First-principles data

| formula | space group | case | functional | remark | result | experiment |
|---|---|---|---|---|---|---|
| Ag$_6$InSn | Pmm2 | - | revPBE | - | calculated band-gap energy 0.00 eV | - |
| TiNbGe$_4$ | F222 | -3% biaxial strain in the (001) plane | PBE | - | volume 15.5 Å3/atom | - |
| SiGe | R-3m | +2% biaxial strain in the (10-10) plane | GFN1-xTB (tight binding) | - | E(ε) − E(0) 8.268 meV per atom; mean in-plane stress σ$_∥$ (positive = tensile) 2.777 GPa | - |
| Sc$_2$GaAlO$_6$ | Cm | at 5 GPa | PBE | - | longest Sc bond length in the first coordination shell 2.319 Å; relative volume change -3.859 % | - |
| GaSe | - | two-dimensional crystal, +0.5% uniaxial strain along a shortest lattice vector | LDA | without LO-TO splitting | maximum zone-center phonon frequency (no LO-TO splitting) 315 cm⁻¹ | - |
| WSe2 | P63/mmc | on the lattice of WS2 | optB88-vdW | without LO-TO splitting | maximum zone-center phonon frequency (no LO-TO splitting) 319 cm⁻¹ | unstrained WSe2 (P63/mmc): highest zone-centre phonon 310 cm⁻¹ (resonant Raman scattering) |
| NbSSe | P3m1 | +2.4% biaxial strain in the (0001) plane | PBE+D3(BJ) | - | E(ε) − E(0) 13.88 meV per atom; mean in-plane stress σ$_∥$ (positive = tensile) 4.915 GPa | - |
| BaPbZr$_2$O$_6$ | P4/mmm | -0.5% biaxial strain in the (001) plane | PBE | doubtful | harmonic mean of the directional hole effective masses 1.604 m₀ | - |
| Pb$_3$SnO | Pm$\bar{3}$m | - | r²SCAN+rVV10 | - | formation energy per atom -0.33 eV per atom | - |
| Li$_2$Co$_3$Ni$_3$C$_2$ | P$\bar{4}$m2 | on the lattice of Mg2Co3Ni3C2 | r2SCAN | - | near-Fermi-level density of states (DOS, window half-width ≈ 0.2 eV) 0.630 states/eV per atom; spin polarisation of the electronic states near the Fermi level -23.66 %; highest spin magnetic moment among all atomic sites 1.564 μ_B | - |
| In$_4$GaAlSb$_6$ | P3m1 | - | PBEsol | - | compression modulus 45 GPa | - |
| SrZrO$_2$Br$_2$ | P4mm | - | PBE+D3(BJ) | - | volume 20.2 Å3/atom | - |